| formula | symmetry | case | functional | remark | result | expt. |
|---|---|---|---|---|---|---|
| Li2InGaSe4 | I-4 | - | HSE06 | - | softest optical mode frequency at q = 0 (negative if unstable) 71.10 cm⁻¹ | - |
| MgHf4InN2 | P-6m2 | - | r2SCAN+SOC | - | mean atomic volume 17 Å3/atom | - |
| CaCuP | P63/mmc | - | r2SCAN | without LO-TO splitting | highest Γ-point phonon frequency 300 cm⁻¹ | - |
| WNbCu3Al3 | P4mm | - | PBEsol | - | softest optical mode frequency at q = 0 (negative if unstable) 111.5 cm⁻¹; phonon-limited in-plane resistivity ρ_ab at 300 K 46.19 μΩ·cm; c-axis ρ_e-ph at 300 K 72.75 μΩ·cm; electron-phonon mass enhancement parameter λ 0.565; electronic mean free path ℓ at 300 K 2.643 nm | - |
| Rh3Al5 | P4mm | - | r2SCAN | - | electronic density of states near the Fermi level (within about 0.2 eV) 0.428 states/eV per atom | - |
| Ca2MgAl3 | R-3m | - | PBEsol | - | electronic density of states near the Fermi level (within about 0.2 eV) 0.555 states/eV per atom; G_Hill 37.00 GPa; isotropic Young's modulus in the Voigt–Reuss–Hill (VRH) scheme 89.13 GPa; elastic stiffness constant C11 99.16 GPa; elastic stiffness constant C12 30.26 GPa; elastic stiffness constant C13 20.54 GPa | - |
| SnGe2O6 | Ima2 | - | r2SCAN | - | mean atomic volume 15 Å3/atom | - |
| MgCd4S2Se3 | R3m | uniaxial [0001] strain of -3% | r2SCAN | - | energy difference ΔE with respect to the unstrained lattice 4.835 meV atom⁻¹; stress along the uniaxial loading direction (positive for tension) -1.871 GPa | - |
| AlB2-type ZrB2 | - | - | rMS-RPBEl | - | mean atomic volume 10 Å3/atom | volume 10.18 Å³/atom (diffraction) |
| Al2PSb | R3m | P = 2 GPa | PBEsol | without LO-TO splitting | highest Γ-point phonon frequency 428 cm⁻¹ | - |
| BaRhGeSi2 | I4mm | - | r2SCAN | - | phonon-limited in-plane resistivity ρ_ab at 300 K 37.25 μΩ·cm; c-axis ρ_e-ph at 300 K 38.18 μΩ·cm; electron-phonon mass enhancement parameter λ 0.571; electronic mean free path ℓ at 300 K 6.172 nm | - |
| ScRhGaAl4 | P4/mmm | - | PET-MAD-S 1.6 (machine-learned potential) | - | bulk modulus 94 GPa | - |
| SiGeN2O | P1 | (001) in-plane biaxial strain of +1.5% | PBEsol | without LO-TO splitting | highest Γ-point phonon frequency 926 cm⁻¹ | - |
| In2AlP2As | Cm | at 0.5 GPa | PBEsol | - | mean atomic volume 24 Å3/atom | - |
| Pd2AuCu3 | P4/mmm | - | HSE06 | - | theoretical bandgap 0.0 eV | - |
| cubic perovskite LiTaO3 | - | - | r2SCAN+D3(BJ) | - | relative permittivity ε_r (electronic contribution, averaged over directions) 4.676; directionally averaged long-wavelength refractive index 2.163; birefringence Δn (n_e − n_o) 0.000 | LiTaO3 (R3c): electronic permittivity 4.5 (single crystal, in the basal plane, 300 K, infrared reflectivity fit), refractive index 2.176 (single crystal, n0), size of the birefringence 0.002 (stoichiometric composition) |
| SnSiGe2 | Pmm2 | P = 4.5 GPa | r2SCAN | - | mean atomic volume 23 Å3/atom | - |
| BeO | I4/m | - | PBEsol | - | low-frequency dielectric constant 6 | BeO (P63mc): static permittivity 6.8 (99.5% BeO ceramic) |
| Ta2WRu | Fm-3m | - | LDA+SOC | - | ΔH_f -0.2 eV atom⁻¹ | - |
| Sn2HfGeN4 | Cm | uniaxial [010] strain of +3% | r2SCAN | - | theoretical bandgap 1.5 eV | - |
| TiNb5Fe4Pd2 | I4/mmm | - | PBEsol | - | electronic density of states near the Fermi level (within about 0.4 eV) 0.845 states/eV per atom; G_Hill 83.80 GPa; isotropic Young's modulus in the Voigt–Reuss–Hill (VRH) scheme 223.0 GPa; highest zone-center phonon frequency of the computed cell 334.3 cm⁻¹; mixing energy relative to Ti3Fe2Pd and Nb3Fe2Pd in the P4/mmm structure -29.72 meV atom⁻¹; Poisson's ratio (Hill) 0.331 | - |
| SrCaGe | F-43m | - | GLLB-SC | doubtful | orientationally averaged effective hole mass (harmonic average) 0.680 m_0 | - |
| GeSiC2 | R3m | at 10 GPa | r2SCAN | - | mean atomic volume 11 Å3/atom | - |
| Ag2CuAsTe4 | I-4 | - | MACE-MPA-0 (machine-learned potential) | - | G_Hill 9.04 GPa; isotropic Young's modulus in the Voigt–Reuss–Hill (VRH) scheme 25.08 GPa; elastic stiffness constant C11 47.29 GPa; elastic stiffness constant C12 35.39 GPa; elastic stiffness constant C13 32.24 GPa; elastic stiffness constant C33 41.28 GPa | - |
| HfGeS4 | I41/a | - | SevenNet-l3i5 (machine-learned potential) | - | mean atomic volume 20 Å3/atom | - |
| CsRbAg2S2 | P4mm | - | PBEsol | - | elastic stiffness constant C13 17.66 GPa; elastic stiffness constant C33 29.69 GPa; elastic stiffness constant C44 10.74 GPa; Poisson's ratio (Hill) 0.279; longitudinal acoustic velocity (polycrystalline average) 2.812 km/s; aggregate shear-wave velocity V_S 1.556 km/s | - |
| CuCrO2 | Cmcm | -1.5% uniaxial strain along [100] | PBEsol | - | unit-cell edge length a 2.914 Å; cell parameter along the b axis 4.935 Å; length of lattice vector c 11.54 Å; crystal density 5.908 g cm⁻³; mean nearest-neighbour distance 1.868 Å; minimum first-shell distance around Cu 1.837 Å | - |
| Sn4SSeTe2 | R3m | +3.6% biaxial strain in the (11-20) plane | r2SCAN | doubtful: the cells may differ in a second way, such as a distortion that only some of them made, so their differences needn't come from the stated change | softest optical mode frequency at q = 0 (negative if unstable) 24.15 cm⁻¹ | - |
| MgCdSe2 | P-4m2 | - | r2SCAN | - | unit-cell edge length a 4.278 Å; length of lattice vector c 12.04 Å; crystal density 4.441 g cm⁻³; mean nearest-neighbour distance 2.605 Å; minimum first-shell distance around Mg 2.577 Å; longest center-to-vertex distance in the Mg coordination polyhedron 2.584 Å | - |
| Ti2Mg | I4/mmm | - | SCAN | - | mean atomic volume 19 Å3/atom | - |
| In7Sb2 | P-31m | - | vdW-DF-C09 | - | mean atomic volume 27 Å3/atom | - |
| YTlS2 | R-3m | - | HSE06 | - | theoretical minimum direct energy gap 3.266 eV | - |